Simulation summary

Crystal	Symmetry	System	Functional	Remark	Result	lab value
TaWV2C4	C2/m, monoclinic	-	PET-OMat-S (machine-learned potential)	-	bulk modulus 292 GPa	-
Ti2NbSb	Ama2, orthorhombic	-2.25% equibiaxial strain in (001)	LAK	-	density of states within about 0.2 eV of the Fermi level 1.113 states/eV per atom	-
ordered ZrS1.5Se0.5	-	ultrathin sheet	r2SCAN-L	-	hole mass (harmonic mean over directions) 0.263 m_e	-
PdNi3GeSi3	R3	-	SevenNet-0 (machine-learned potential)	-	elastic constant C44 12.93 GPa; Poisson's ratio (Hill average) 0.446; longitudinal speed of sound in a polycrystal 5.043 km/s; transverse speed of sound in a polycrystal 1.578 km/s; elastic Debye temperature 230.4 K	-
Hf2Zr2NbS10	P3m1, trigonal	at 0.5 gigapascals	OFR2	-	density of states within about 0.4 eV of the Fermi level 0.207 states/eV per atom	-
Ti2Co3Ag2	R3m, rhombohedral	-	N12	-	calculated band gap 0.00 eV	-
SrCa2Al4O9	R32, rhombohedral	-	MACE-MPA-0+D3(BJ) (machine-learned potential)	-	volume 10.6 Å³ per atom	-
PtCu6Al7	P2/m, monoclinic	-	r2SCAN+rVV10	-	density of states within about 0.4 eV of the Fermi level 0.247 states/eV per atom	-
Re3Se2Te4	P-6m2, hexagonal	-	rev-vdW-DF2	-	net moment 0.12 μB per atom	-
HfMo3Se2Te6	P3m1, trigonal	uniaxial strain ε = -2.4% along [0001]	DFT-PBEsol	-	density of states within about 0.4 eV of the Fermi level 0.243 states/eV per atom	-
La2BiTe	Fddd	-	DFT-PBEsol	-	volume 34.0 Å³ per atom	-
SrCuTeF	P4/nmm, tetragonal	-	DFT-PBEsol	-	volume 20.0 Å³ per atom	-
Cu2SiTe3	Imm2, orthorhombic	at 2 gigapascals	mBEEF	-	density of states within about 0.2 eV of the Fermi level 0.103 states/eV per atom	-
Hf3Ta2WN6	P3m1, trigonal	uniaxial strain ε = -1.5% along [11-20]	PET-MAD-S 1.6 (machine-learned potential)	-	volume 10.8 Å³ per atom	-
Fe4IrRhSi2	P-4m2, tetragonal	-	PET-OMat-S (machine-learned potential)	-	volume 12.3 Å³ per atom	-
Cu2HgSnS4	Aem2, orthorhombic	-	PET-OMat-S (machine-learned potential)	-	energy of formation -0.24 eV per atom	-
Fe2Co5Ni5	C2/m, monoclinic	+1% equibiaxial strain in (010)	BEEF-vdW	-	calculated band gap 0.00 eV	-
LuIrSi3	I4mm	-	DFT-HSE06	doubtful: it includes the strain energy of another functional's geometry	energy of formation -0.80 eV per atom	-
TmMn2Ge2	I4/mmm	-1.5% biaxial strain in the (110) plane	PBEsol+DMFT	4f levels left out	calculated band gap 0.00 eV	-
AuAlGeSe4	I-4, tetragonal	-	TASK	-	mean electron mass 0.21 electron masses	-
TiS3	P21/m	-	rev-vdW-DF2	-	volume 18.3 Å³ per atom	volume = 18.12 Å³/atom (293 K, diffraction)
BaGd2Se3	C2/m, monoclinic	+1.6% equibiaxial strain in (100)	DFT-HSE06	-	volume 28.2 Å³ per atom	-
Hf3Sb4	I4/mmm, tetragonal	-	vdW-DF2	doubtful: it includes the strain energy of another functional's geometry	energy of formation 0.01 eV per atom	-
BaSrY2O5	P-1	-	DFT-PBEsol	-	volume 16.4 Å³ per atom	-
LiAg2TaSe4	I-4, tetragonal	-4.5% strain along the [100] axis, no transverse cell relaxation	DFT-HSE06	doubtful	hole mass (harmonic mean over directions) 0.862 m_e	-
MnIr2	C2/m, monoclinic	-	DFT-PBEsol	not the ground state; doubtful	elastic Debye temperature 455.8 K	-
LuAu2	P6/mmm, hexagonal	-	WC	-	density of states within about 0.4 eV of the Fermi level 0.555 states/eV per atom	-
BaAl2O4	P6322	+1.2% uniaxial strain along [0001]	rigid-ion Morse (force field)	-	energy relative to the unstrained cell 1.115 meV/atom; uniaxial stress, positive in tension 2.021 GPa	-
PbGe3O8	C2/m, monoclinic	uniaxial strain ε = +0.8% along [010]	DFT-PBEsol	-	calculated band gap 0.26 eV	-
YNi4B	P6/mmm, hexagonal	-	DFT (LDA)	-	density of states within about 0.4 eV of the Fermi level 0.580 states/eV per atom	-
K3BP2	C2/c, monoclinic	-	DFT-HSE06	-	calculated band gap 2.35 eV	-
MgAu4In2	I4/mmm, tetragonal	-	PET-MAD-S 1.6 (machine-learned potential)	-	energy of formation -0.22 eV per atom	-